[DFT (PBE)] dolomite CaMgC2O6 (R-3, no. 148), under 8 GPa: atomic volume = 10.2 Å^3/atom [observed: CaMgC2O6 (R-3) at ambient pressure: volume 10.65 Å³/atom (diffraction)]